crystal; symmetry; system; experiment; theory; remark; result
RuBeSi; Fdd2; -; -; DFT-PBE; -; mean atomic volume 11.3 Å³/atom
LaRu; Pm3̄m; -; -; DFT-PBE; -; mean atomic volume 22.6 Å³/atom
Gd₃Au₃Sb₄; I4̄3d; -; -; r2SCAN+rVV10; -; mean atomic volume 24.3 Å³/atom
AcCuNb₂O₇; P4/mmm; -; -; DFT-HSE06; -; calculated Eg 1.57 eV
Na₄AuGa; I4/mcm; -; -; r2SCAN+rVV10; -; formation enthalpy -0.08 eV/atom
L21 Au₂TiIn; -; -; -; DFT-r2SCAN; -; formation enthalpy -0.34 eV/atom
RbTmS₂; R3̄m; -; -; DFT-HSE06; 4f levels left out; calculated Eg 3.16 eV
YHgBr₃; P3̄; -; -; r2SCAN+rVV10; -; net magnetic moment μ 0.00 Bohr magnetons per atom
OsN₂F₃; C2/c; -; -; DFT-r2SCAN; -; "maximum local moment m_max 0.49 Bohr magnetons; saturation magnetization 0.00 T; energy advantage of parallel spin alignment over the best alternative arrangement -11.5 meV per magnetic atom"
Ba₂SrWO₆; I4/m; -; -; DFT-r2SCAN; -; net magnetic moment μ 0.00 Bohr magnetons per atom
LiPb₂O₂Br; Pmmn; -; -; DFT-r2SCAN; -; "density ρ 6.60 g cm⁻³; energy relative to the most stable decomposition products 7 meV/atom; cohesive energy per atom 3.80 eV/atom"
LiCrVF₆; P3̄1c; -; -; r2SCAN+rVV10; -; "maximum local moment m_max 2.58 Bohr magnetons; saturation magnetization 0.74 T; energy advantage of parallel spin alignment over the best alternative arrangement 13 meV per magnetic atom"
CsRu₂Se₃; Cmcm; -; -; r2SCANh; -; "calculated direct band gap 1.07 eV; density ρ 5.67 g cm⁻³"
CsPbI3; P4/mbm; -; CsPbI3 (Pnma): formation enthalpy -538.9 kJ/mol, or -1.117 eV/atom (solution calorimetry in DMSO); r2SCAN+rVV10; -; formation enthalpy -1.16 eV/atom
Ba₂CrRuO₆; R3̄m; -; -; r2SCAN+U; -; formation enthalpy -2.44 eV/atom
Mg₂MnRuGe₂; P4/nmm; -; -; DFT-r2SCAN; -; "maximum local moment m_max 3.66 Bohr magnetons; saturation magnetization 0.00 T; magnitude of the spin polarisation of the Fermi-level density of states 0.0 %; energy advantage of parallel spin alignment over the best alternative arrangement -180 meV per magnetic atom"
TlLuO₂; R3̄m; -; -; r2SCAN+rVV10; -; calculated Eg 1.32 eV
CrI₂; Pnnm; -; -; r2SCAN+U+rVV10; -; calculated direct band gap 1.22 eV
LiYZrO₄; Pca2₁; -; -; DFT-r2SCAN; -; formation enthalpy -3.42 eV/atom
Na4TlBr5; Immm; -; -; r2SCAN+rVV10; -; net magnetic moment μ 0.00 Bohr magnetons per atom
WMnBe; Cmcm; -; -; DFT-r2SCAN; -; "density ρ 11.57 g cm⁻³; energy relative to the most stable decomposition products 108 meV/atom; cohesive energy per atom 5.05 eV/atom; D(EF) 0.59 per eV per atom"
ilmenite-type CuVO₃; R3̄; -; -; r2SCAN+rVV10; -; "shear modulus G 44 GPa; Young's modulus 121 GPa"
CuB2AsS2; I-4m2; -; -; DFT-HSE06; -; calculated direct band gap 1.05 eV
PbF2; I-42m; -; -; r2SCAN+rVV10; -; net magnetic moment μ 0.00 Bohr magnetons per atom
K₂CuTaSe₄; Fddd; -; volume 28.92 Å³/atom (293 K, diffraction); r2SCAN+rVV10; -; mean atomic volume 28.5 Å³/atom
cubic MgZrF₆; -; -; -; the RPA on the volume (on PBE's orbitals); -; RPA equilibrium volume 15.96 Å³/atom
Eu3V2O7; I4/mmm; -; -; DFT-r2SCAN; -; "maximum local moment m_max 6.62 Bohr magnetons; saturation magnetization 1.83 T"
Na3BiMg2O6; C2/m; -; -; DFT-r2SCAN; -; formation enthalpy -2.02 eV/atom
TiHg; P4/mmm; no spin; -; DFT-r2SCAN; -; "density ρ 11.27 g cm⁻³; cohesive energy per atom 2.63 eV/atom; D(EF) 1.15 per eV per atom"
RbSbBr6; F-43m; -; -; r2SCAN+rVV10; -; formation enthalpy -0.88 eV/atom
LaNiSn; Pnma; -; -; DFT-PBEsol; -; mean atomic volume 21.5 Å³/atom
InGeTe2; R-3m; -; -; r2SCAN+rVV10; -; formation enthalpy -0.19 eV/atom